Computed values

AgCd3CoPt3 in P4mm, No. 99 was studied in PBE, where its magnetization M equals 0.21 μB per atom. zinc-blende indium bismuthide was studied in r2SCAN, where its volume equals 38.6 Å^3/atom. As measured, InBi (P4/nmm) has a volume of 29.88 Å³/atom (diffraction). O8Pb3Ta2 in C2, No. 5 was studied in r2SCAN, where its mean distance d_avg of the 4 nearest atoms from the Ta site equals 1.885 Å. Within MACE-MPA-0 (machine-learned potential), CoO4Y2 in I4/mmm, No. 139 (P = 4 GPa) is found to have a volume of 12.6 Å^3/atom. A two-dimensional crystal of ordered Ge0.5Sn0.5Se2 (using the ZrSnSe4 cell parameters) was studied in HSE06, where its calculated lowest direct band-gap energy E_dir equals 1.160 eV. MnPdTe2 in P-3m1, No. 164 (-1.5% strain applied along the [0001] axis) was studied in LAK, where its magnetization M equals 0.91 μB per atom. Within LAK, CdZn2O3 in C2 is found to have a calculated band-gap energy of 0.75 eV. CoRu3Si4 in Pm, No. 6 (+1.5% [100] uniaxial strain, lateral dimensions fixed) was studied in PBE, where its mean nearest-neighbour distance equals 2.413 Å, its shortest Co nearest-neighbour distance equals 2.363 Å and its maximum first-shell Co–neighbour separation r_max equals 2.445 Å. O6Pb2RuTi in P4/mmm, No. 123 was studied in MS2, where its DOS within ~0.2 eV of EF equals 0.418 states/eV per atom. SnHfSi2O8 in Pm (Pm order with 44% unlike pairs) was studied in HSE06 (remark: doubtful: a label or description may not fit the structure that was computed), where its energy per atom referenced to the Pm-ordered phase with 22% unlike pairs equals 0.000 meV per atom. Within MACE-MPA-0 (machine-learned potential), HgPt2S3 in P-3m1, No. 164 is found to have a volume of 20.4 Å^3/atom. Within PBE, Zn4S3Te in Cm (at 8 GPa) is found to have a volume of 20.1 Å^3/atom.